Calculated properties

Compound, Symmetry, Case, experiment, Theory, Result
NbLi3O4, Pmn21, -, -, HSE06, lattice parameter along the a axis 6.492 angstrom; cell length b 5.595 angstrom; c lattice constant 4.946 angstrom
AgPbAsS3, P21/c, -, volume 22.90 Å³/atom (diffraction), MACE-MPA-0 (machine-learned potential), V/N 24.7 Å^3/atom
HfWN, P3m1, "(11-20) surface, 4.7 Å film", -, r2SCAN+D3(BJ), surface energy 2.72 J/m2
corundum-type Ti2O3, R-3c, "Li substituting for Ti, 1 in 16", -, GFN1-xTB (tight binding), density of electronic states g(E) within roughly 0.4 eV on either side of the Fermi level 1.649 states/eV per atom